Simulation summary

According to WC, beta-PtTi has a volume per atom of 15.5 Å^3/atom. When PtTi (Pm-3m) is measured, the volume is 16.26 Å³/atom (diffraction).
At the GGA-PBEsol level, FeCuP (space group No. 189) shows a net magnetic moment μ of 0.62 Bohr magnetons per atom.